We ran DFT-r2SCAN on Y4Ir3Au in P4/mmm and found that its atomic volume is 20.7 Å^3/atom.
When LaSeCl in Pnma is calculated with DFT-r2SCAN, the atomic volume is 25.4 Å^3/atom.
When MgTiFe4 in F-43m (-0.5% uniaxial strain along [111]) is calculated with DFT (LDA), the atomic volume is 11.8 Å^3/atom.
We ran CHGNet 0.3.0+D3(BJ) (machine-learned potential) on AsF4 in P1 and found that its atomic volume is 14.9 Å^3/atom.
We ran DFT-PBEsol on MoCo4Pt in F-43m ((001) biaxial strain, ε = +2%) and found that its atomic volume is 11.9 Å^3/atom.
When 1T-hafnium(IV) telluride in P-3m1 (-0.8% [11-20] uniaxial strain) is calculated with r2SCAN+D3(BJ), the atomic volume is 30.5 Å^3/atom.
When Mg2Pb2Zn3S7 in Cm is calculated with DFT-r2SCAN, the atomic volume is 23.7 Å^3/atom.
When Mo4GaTe4Se4 in F-43m ((001) biaxial strain, ε = -1.5%) is calculated with DFT-PBEsol, the atomic volume is 22.5 Å^3/atom. In experiments on unstrained Mo4GaTe4Se4 (F-43m), the volume is 23.03 Å³/atom (diffraction).